Ag$_{2}$Cu$_{2}$SeO$_{5}$ [No. 4] / r2SCAN+rVV10 / crystal density 6.62 g cm⁻³ / energy above the convex hull of competing phases 80 meV/atom / energy of cohesion 3.75 eV per atom
Al2VO4 [Imma], double counting: following, bands: pbesol, kelvin: 600 / PBEsol+DMFT at 600 K, paramagnetic / E$_{g}$ (DMFT, paramagnetic) 1.6 eV / maximum persistent local magnetic moment along one axis in the paramagnetic state (DMFT) 2.89 Bohr magnetons / largest unscreened (instantaneous) local moment along one axis within DMFT 2.98 Bohr magnetons
Nb2VO5 [Cmc21] / r2SCAN+U / crystal density 5.72 g cm⁻³ / energy above the convex hull of competing phases -10 meV/atom
titanium(IV) oxide-II, no spin / DFT-r2SCAN / cell volume per atom 10.2 Å³/atom [measured: TiO2 (P42/mnm): volume = 10.41 Å³/atom (diffraction)]
Mn$_{6}$AlSb [No. 123], (100) slab / DFT-r2SCAN / specific surface energy 1.40 J m-2
Li3Pt6Al [Cmmm], (131) surface / DFT-r2SCAN / specific surface energy 1.49 J m-2
Mn$_{4}$RhAl [No. 38], (102) slab / DFT-r2SCAN / specific surface energy 1.90 J m-2
gamma-indium(II) selenide / r2SCAN+rVV10 / crystal density 5.47 g cm⁻³ / energy above the convex hull of competing phases -42 meV/atom / energy of cohesion 3.33 eV per atom [measured: density = 5.59 g/cm³ (rhombohedral)]
Al2TeS4 [I4/m] / r2SCAN+rVV10 / enthalpy of formation -0.87 eV per atom
MnIr$_{3}$ [No. 139] / DFT-r2SCAN / largest atomic magnetic moment 3.51 Bohr magnetons / μ_0M_s 0.00 T / modulus of the electron spin polarization P(E$_{F}$) 0.00 % / ferromagnetic stabilization energy relative to the lowest competing magnetic order -167.4 meV per magnetic atom
CrVF$_{5}$ [No. 15] / r2SCAN+U / bulk modulus 42 GPa
Cd$_{3}$IrO$_{6}$ [No. 14] / DFT-r2SCAN / cell volume per atom 12.4 Å³/atom